Simulation summary

* chalcopyrite CuInSe2 (I-42d), +1.5% biaxial strain in the (001) plane, other dimensions held: PET-OMat-S+D3(BJ) (machine-learned potential) total energy per atom referenced to zero strain 4.179 meV/atom, average in-plane stress (tensile positive) 1.776 GPa
* rocksalt LiI: MACE-MPA-0 (machine-learned potential) average volume per atom 27.7 Å³ per atom; vs experimental value: volume = 27.00 Å³/atom (diffraction)
* 1T-FeCl₂, under biaxial strain of -2% in the (0001) plane: LDA magnetic moment per atom 1.33 μB per atom; vs experimental value: unstrained FeCl2 (R-3m): saturation moment per atom = 1.467 μB (single crystal, in a saturating field, 4.2 K, saturation magnetisation above the metamagnetic transition)
* ordered In₀.₅Al₀.₅Sb (P4̄m2), under biaxial strain of -0.75% in the (001) plane: PET-MAD-S 1.6 (machine-learned potential) total energy per atom referenced to zero strain 0.716 meV/atom, average in-plane stress (tensile positive) -0.478 GPa
* potassium thallium scandium bromide K₂TlScBr₆ (Fm3̄m): PBE directionally averaged hole effective mass (harmonic mean) 0.585 m0
* ordered Sb₁.₅P₂As₀.₅Ga (R3m): PBE average volume per atom 29.3 Å³ per atom
* SnCdO2 (P4/nmm): PBE+D3(BJ) average volume per atom 16.2 Å³ per atom
* ordered Mg₀.₇₅Zn₀.₂₅O (P3̄m1), P3̄m1 configuration, 50% heteroatomic pairs: rigid-ion Morse (force field) average volume per atom 11.2 Å³ per atom
* rubidium palladium selenide Rb₂Pd₃Se₄ (Fddd): LAK (remark: doubtful: it includes the strain energy of another functional's geometry) formation energy -0.83 eV per atom
* ordered Si₀.₅Ge₀.₅ (Imm2): PBEsol transverse acoustic velocity v_T in polycrystalline form 3.784 km/s, Debye temperature Θ_D from the average sound velocity 448.4 K
* strontium zirconium ruthenium oxide Sr₂ZrRuO₆ (I4/m): PBE density of states N(E) averaged over approximately E_F ± 0.2 eV 0.267 states/eV per atom, spin polarisation in the vicinity of the Fermi level -99.07 %, maximum local spin moment 1.473 μ_B
* Hg4SeTe3 (P-43m), -3.6% uniaxial strain along [111], other dimensions held: PBE total energy per atom referenced to zero strain 8.498 meV/atom, uniaxial normal stress (compression negative) -2.144 GPa